First-principles data

Measurements on Se (P3221) find a volume of 26.10 Å³/atom (diffraction). According to PBE+D3(BJ), trigonal Se has a volume of 24 Å3/atom.

Measurements on BeCl2 (Ibam) find a volume of 22.58 Å³/atom (diffraction). According to r2SCAN+D3(BJ), alpha-BeCl$_2$ [Ibam] has a volume of 22 Å3/atom.

According to PBEsol, orthorhombic IrRu$_5$MoW [Amm2] has a near-Fermi-level density of states (DOS, window half-width ≈ 0.2 eV) of 0.844 states/eV per atom.

According to PBEsol, tetragonal ordered In$_{0.5}$Ga$_{0.25}$Al$_{0.25}$N [I$\bar{4}$] (+3% biaxial strain in the (001) plane) has a volume of 13 Å3/atom.

In the lab, unstrained AlNi (Pm-3m) shows a volume of 11.96 Å³/atom (diffraction). At the PBEsol level, B2 AlNi [Pm$\bar{3}$m] (-2% uniaxial strain along [110]) shows a volume of 12 Å3/atom.

At the PBEsol level, GeSi3O8 [P3] (-0.8% uniaxial strain along [0001]) shows a length of lattice vector a of 5.083 angstrom, a cell parameter along the c axis of 8.685 angstrom, a density ρ of 2.434 g cm⁻³, a ⟨d$_{NN}$⟩ of 1.623 angstrom, a shortest O–neighbor distance in the first coordination shell of 1.603 angstrom and a distance from O to its farthest first-shell neighbor of 1.739 angstrom.

According to PBEsol, rhombohedral ordered AlAs$_{0.5}$Sb$_{0.5}$ [R3m] has a length of lattice vector a of 4.188 angstrom, a cell parameter along the c axis of 20.58 angstrom, a density ρ of 3.994 g cm⁻³ and a ⟨d$_{NN}$⟩ of 2.518 angstrom.

According to MACE-MPA-0 (machine-learned potential), cubic SnCs$_2$I$_6$ [Fm$\bar{3}$m] (remark: without LO-TO splitting) has a maximum zone-center phonon frequency (no LO-TO splitting) of 148 cm^-1.

According to PBE, CsRbCd2F6 [Fm-3m] (+2% uniaxial strain along [111], other dimensions held) has a calculated band gap E$_g$ of 3.2 eV.

According to r²SCAN, a sheet of CoCl2 (+0.5% uniaxial strain in its plane, at right angles to a shortest lattice vector) has a net spin moment of 1.0 Bohr magnetons per atom.

As measured, WS2 (R3m) has a = 3.16, c = 18.45 Å (3R) and a density of 7.73 g/cm³ (3R). According to PBE+D3(BJ), 3R-WS$_2$ [R3m] has a length of lattice vector a of 3.156 angstrom, a cell parameter along the c axis of 18.10 angstrom, a density ρ of 7.910 g cm⁻³, a ⟨d$_{NN}$⟩ of 2.408 angstrom, a shortest W–neighbor distance in the first coordination shell of 2.407 angstrom and a distance from W to its farthest first-shell neighbor of 2.408 angstrom.

At the PBE level, hexagonal ReMoS$_4$ [P$\bar{6}$m2] shows a net spin moment of 0.1 Bohr magnetons per atom.

According to HSE06@PBE, monoclinic ordered Hg$_{0.5}$Zn$_{0.5}$S [Cm] (+1.6% biaxial strain in the (001) plane) has a calculated minimum direct energy gap of 1.450 eV.

According to EAM (force field), tetragonal Ag$_6$Mg [I4/mmm] (+1% uniaxial strain along [100]) has a strain energy of 0.392 meV per atom and an applied uniaxial stress (σ > 0 for tension) of 0.683 GPa.

As measured, PbTe (Fm-3m) has a band gap of 0.31 eV (rock salt, 300 K). At the HSE06 level, altaite (PbTe) shows a calculated band gap E$_g$ of 1.2 eV.

At the PBE level, tetragonal AlNiBi$_2$O$_6$ [P4/mmm] shows a net spin moment of 0.0 Bohr magnetons per atom.